Computed values

CdHg3Te4 (I-42m); Stillinger-Weber (force field); cell volume per atom 34 Å³/atom
tetragonal CdSnS2 (P4/mmm); rVV10; cell volume per atom 23 Å³/atom
tetragonal AgCd2TlSe4 (I-42m); r²SCAN; cell volume per atom 29 Å³/atom
monoclinic Ga3AlNAs3 (Pm); optB86b-vdW; cell volume per atom 20 Å³/atom
tetragonal Rh3PtAl4 (P4/mmm); MACE-MPA-0 (machine-learned potential); cell volume per atom 14 Å³/atom
tetragonal Ca5S4Se (I4/mmm); LDA; cell volume per atom 22 Å³/atom
monoclinic SnZnHg4Se4Te2 (Cm), under an applied pressure of 4 GPa; GGA-PBEsol; cell volume per atom 26 Å³/atom
hexagonal Cs2AgAuTe2 (P-6m2); HSE; cell volume per atom 37 Å³/atom
hexagonal LiO (P63/mmc), -1% uniaxial strain along [11-20]; r²SCAN; cell volume per atom 8 Å³/atom; vs expt.: unstrained LiO (P63/mmc): volume 8.47 Å³/atom (diffraction)
orthorhombic SiH3Br (Pmn21); LDA; cell volume per atom 15 Å³/atom
ZrAuAl5 (P4/mmm); GGA-PBEsol; cell volume per atom 18 Å³/atom
monoclinic Na2Pb2S3 (C2/m), +0.75% strain applied along the [001] axis; PET-OMAD-S (machine-learned potential); cell volume per atom 28 Å³/atom